According to r²SCAN, trigonal InAl$_{3}$PAs$_{3}$(11$\bar{2}$0) surface (P3m1) (8.1 Å slab) has a theoretical smallest direct gap of 2.024 eV. According to BEEF-vdW, Pb3Zn2S2Te3 (Cm) has a theoretical smallest direct gap of 1.045 eV. According to HSE, orthorhombic Sr$_{2}$GeO$_{4}$(010) surface (Fddd) (10.4 Å slab) has a theoretical smallest direct gap of 4.195 eV. According to HSE, orthorhombic Mg$_{2}$Cd$_{3}$Te$_{5}$ (Imm2) has a theoretical smallest direct gap of 2.145 eV. In the lab, Cd0.6Mg0.4Te (alloy, F-43m) shows a band gap of 2.35 eV (film, 5 K). According to HSE, orthorhombic K$_{2}$Ag$_{2}$GeSe$_{4}$(010) surface (Fddd) (13.7 Å slab) has a theoretical smallest direct gap of 2.261 eV. At the HSE level, trigonal Al$_{2}$AsSb(11$\bar{2}$0) surface (P3m1) (8.3 Å slab) shows a theoretical smallest direct gap of 1.902 eV. At the HSE level, the (11-20) surface of GaAl3AsSb3 (P3m1) (4.3 Å film) shows a theoretical smallest direct gap of 2.287 eV. At the r²SCAN level, the (11-20) surface of KCaSbI6 (P312) (11.8 Å film) shows a theoretical smallest direct gap of 2.107 eV. At the HSEsol level, rhombohedral Li$_{4}$ZnN$_{2}$(11$\bar{2}$0) surface (R$\bar{3}$m) (3.6 Å slab) shows a theoretical smallest direct gap of 1.998 eV. At the GGA-PBEsol level, monoclinic KLiMgO$_{2}$(100) surface (C2/m) (9.3 Å slab) shows a theoretical smallest direct gap of 2.879 eV. According to LDA, orthorhombic CaPtAs(110) surface (Pmc2$_{1}$) (11.7 Å slab) has a theoretical smallest direct gap of 0.253 eV. According to HSE, cubic LiGaSi(110) surface (F$\bar{4}$3m) (4.1 Å slab) has a theoretical smallest direct gap of 0.949 eV.